Calculated properties

r²SCAN run on ScZnSn (Pnma, no. 62) finished: unit-cell edge length a = 6.797 Å, unit-cell parameter b = 4.298 Å, c-axis lattice parameter = 8.278 Å, ρ = 6.291 g/cm³, mean nearest-neighbour (NN) spacing = 2.771 Å, shortest interatomic distance = 2.640 Å
r²SCAN run on Mg₂RuIn (P6₃/mmc, no. 194), Sn on the In site, 1 in every 8 substituted finished: unit-cell edge length a = 4.609 Å, c-axis lattice parameter = 8.397 Å, average nearest-neighbor distance at the 3-coordinate dopant site = 2.615 Å, change in average atomic volume = 0.056 %
r²SCAN run on Ba₂Ca₂PBiO (I4mm, no. 107), K on the Ba site (6-fold site), 1 in every 10 substituted finished: unit-cell edge length a = 4.766 Å, c-axis lattice parameter = 17.64 Å, average nearest-neighbor distance at the 6-coordinate dopant site = 3.509 Å, change in average atomic volume = -0.292 %
HSE06 run on ZnInPS (Cm) finished: unit-cell edge length a = 4.042 Å, c-axis lattice parameter = 19.58 Å, ρ = 4.374 g/cm³, mean nearest-neighbour (NN) spacing = 2.414 Å, mean Zn–neighbor distance (4 nearest neighbors) = 2.432 Å
r²SCAN run on Mo₂PtAl₉ (R3, no. 146), Zn on the Al site (site 3 of 5), 1 in every 36 substituted finished: unit-cell edge length a = 4.919 Å, c-axis lattice parameter = 25.97 Å, average nearest-neighbor distance at the 12-coordinate dopant site = 2.786 Å, change in average atomic volume = -0.112 %
r²SCAN run on MgO (Ibam, no. 72), S on the O site (site 1 of 3), 1 in every 24 substituted finished: unit-cell edge length a = 6.154 Å, unit-cell parameter b = 21.60 Å, c-axis lattice parameter = 4.228 Å, average nearest-neighbor distance at the 5-coordinate dopant site = 2.291 Å, change in average atomic volume = 3.636 %
GGA-PBEsol run on Mg₂Zn₂TeSe₃ (Cm, no. 8) finished: unit-cell edge length a = 7.221 Å, unit-cell parameter b = 4.172 Å, c-axis lattice parameter = 13.87 Å, ρ = 4.389 g/cm³, mean nearest-neighbour (NN) spacing = 2.506 Å, mean Te–neighbor distance (4 nearest neighbors) = 2.643 Å
r²SCAN run on Sr₂PtNi₃Sb₄ (P4̄m2, no. 115) finished: unit-cell edge length a = 4.549 Å, c-axis lattice parameter = 10.28 Å
r²SCAN run on VOF2 (Pnn2) finished: unit-cell edge length a = 5.380 Å, unit-cell parameter b = 7.379 Å, c-axis lattice parameter = 5.179 Å
r2SCAN+D3(BJ) run on InGaSSe (R3m, no. 160), Co on the In site (next to 1 Ga and 3 S), 25% Co doping finished: unit-cell edge length a = 3.772 Å, c-axis lattice parameter = 46.15 Å, average nearest-neighbor distance at the 4-coordinate dopant site = 2.234 Å, change in average atomic volume = -6.462 %
r²SCAN run on RbKCa2Sb2 (P4mm) finished: unit-cell edge length a = 5.369 Å, c-axis lattice parameter = 8.392 Å
GGA-PBEsol run on Ag3Sn2Sb2 (P-1) (remark: doubtful: the cells may differ in a second way, such as a distortion that only some of them made, so their differences needn't come from the stated change) finished: unit-cell edge length a = 4.524 Å, unit-cell parameter b = 6.816 Å, c-axis lattice parameter = 6.931 Å, ρ = 8.155 g/cm³, mean nearest-neighbour (NN) spacing = 2.790 Å
r²SCAN run on AgAu2InSb2 (P-4m2) finished: unit-cell edge length a = 4.663 Å, c-axis lattice parameter = 6.578 Å
r²SCAN run on Nb₃Au₂ (I4/mmm, no. 139), Sb on the Au site, 1 in every 10 substituted finished: unit-cell edge length a = 3.415 Å, c-axis lattice parameter = 15.36 Å, average nearest-neighbor distance at the 14-coordinate dopant site = 3.094 Å, change in average atomic volume = 1.252 %
r²SCAN run on Fe₂Zr₃Si₄ (C2/m, no. 12) finished: unit-cell edge length a = 9.873 Å, unit-cell parameter b = 3.913 Å, c-axis lattice parameter = 7.528 Å, ρ = 5.992 g/cm³, mean nearest-neighbour (NN) spacing = 2.413 Å, β (conventional cell) = 108.5 deg
r²SCAN run on chalcopyrite BeGeAs₂, Se on the As site, 1 in every 20 substituted finished: unit-cell edge length a = 5.409 Å, c-axis lattice parameter = 10.88 Å, average nearest-neighbor distance at the 4-coordinate dopant site = 2.423 Å, change in average atomic volume = 0.571 %
r²SCAN run on Ba2Pt4Ga3Sb (C222), Ag substituting for Pt (site 1 of 3), 1 in 12 finished: unit-cell edge length a = 6.512 Å, unit-cell parameter b = 6.602 Å, c-axis lattice parameter = 10.20 Å, average nearest-neighbor distance at the 4-coordinate dopant site = 2.701 Å, change in average atomic volume = 0.852 %
r²SCAN run on Ta₄AlS₈ (I4̄m2, no. 119) finished: unit-cell edge length a = 7.054 Å, c-axis lattice parameter = 9.976 Å
r2SCAN+rVV10 run on HfZrS2Te2 (P2/m) finished: unit-cell edge length a = 6.548 Å, unit-cell parameter b = 3.797 Å, c-axis lattice parameter = 6.556 Å, ρ = 6.043 g/cm³, mean nearest-neighbour (NN) spacing = 2.654 Å, β (conventional cell) = 96.76 deg
r²SCAN run on TaMnCoGa (F-43m), Ru substituting for Co, 1 in 8 finished: unit-cell edge length a = 5.921 Å, average nearest-neighbor distance at the 8-coordinate dopant site = 2.591 Å, change in average atomic volume = 1.194 %
r²SCAN run on Mg3CdO4 (Pmn21), Ga substituting for Cd, 1 in 4 finished: unit-cell edge length a = 6.668 Å, unit-cell parameter b = 5.771 Å, c-axis lattice parameter = 5.261 Å, average nearest-neighbor distance at the 4-coordinate dopant site = 1.902 Å, change in average atomic volume = -1.163 %
r²SCAN run on Hg2Zn2SeTe3 (P-4m2), V substituting for Zn, 1 in 8 finished: unit-cell edge length a = 4.423 Å, c-axis lattice parameter = 12.43 Å, average nearest-neighbor distance at the 4-coordinate dopant site = 2.643 Å, change in average atomic volume = 0.432 %
r²SCAN run on BaMgAg2In (I-4m2), Sr substituting for Ba, 1 in 5 finished: unit-cell edge length a = 4.549 Å, c-axis lattice parameter = 12.69 Å, average nearest-neighbor distance at the 16-coordinate dopant site = 3.692 Å, change in average atomic volume = -1.273 %
r²SCAN run on NbIrCuAl (F-43m), Sn substituting for Al, 1 in 8 finished: unit-cell edge length a = 6.188 Å, average nearest-neighbor distance at the 8-coordinate dopant site = 2.771 Å, change in average atomic volume = 1.382 %
r²SCAN run on NbNiAl₂ (I4̄m2, no. 119) finished: unit-cell edge length a = 3.785 Å, c-axis lattice parameter = 8.115 Å
GGA-PBEsol run on Pb₈Sn₂Se₅Te₅ (P1, no. 1), S on the Te site (site 2 of 5), 1 in every 10 substituted finished: unit-cell edge length a = 4.399 Å, unit-cell parameter b = 7.617 Å, c-axis lattice parameter = 18.12 Å, average nearest-neighbor distance at the 6-coordinate dopant site = 3.045 Å, change in average atomic volume = -1.116 %
r²SCAN run on wurtzite GaP (P63mc) finished: unit-cell edge length a = 3.842 Å, c-axis lattice parameter = 6.336 Å; vs experiment: GaP (P63mc): a = 3.839, c = 6.34 Å (nanostructure, powder X-ray diffraction)
r²SCAN run on LuB2C (Pbam) finished: unit-cell edge length a = 6.665 Å, unit-cell parameter b = 6.770 Å, c-axis lattice parameter = 3.574 Å; vs experiment: a = 6.743 Å (single-crystal and powder X-ray diffraction, on the paper's own axes)
HSE06 run on AlB₂P₂As (C2, no. 5), N on the P site (next to 2 Al and 2 B), 1 in every 12 substituted finished: unit-cell edge length a = 10.70 Å, unit-cell parameter b = 4.893 Å, c-axis lattice parameter = 6.873 Å, average nearest-neighbor distance at the 4-coordinate dopant site = 1.832 Å, change in average atomic volume = -3.356 %
r²SCAN run on FeSi2 (Cmce), Au substituting for Fe (site 2 of 2), 1 in 8 finished: unit-cell edge length a = 10.07 Å, unit-cell parameter b = 7.798 Å, c-axis lattice parameter = 7.880 Å, average nearest-neighbor distance at the 8-coordinate dopant site = 2.571 Å, change in average atomic volume = 5.524 %
r²SCAN run on MgZr3N (Pm-3m), Hf substituting for Zr, 1 in 24 finished: unit-cell edge length a = 4.516 Å, average nearest-neighbor distance at the 2-coordinate dopant site = 2.217 Å, change in average atomic volume = -0.174 %
r²SCAN run on Ga₅AlN₆ (Pmm2, no. 25), Hg on the Ga site (site 1 of 3), 1 in every 20 substituted finished: unit-cell edge length a = 3.182 Å, unit-cell parameter b = 9.537 Å, c-axis lattice parameter = 4.510 Å, average nearest-neighbor distance at the 4-coordinate dopant site = 2.205 Å, change in average atomic volume = 1.724 %